DFT results

1. KMgBO3 in P213: DFT (r2SCAN) volume 13.2 Å³ per atom [measured: volume = 13.30 Å³/atom (295 K, diffraction)]
2. CsKWO4 in C2/m: DFT (r2SCAN) volume 21.0 Å³ per atom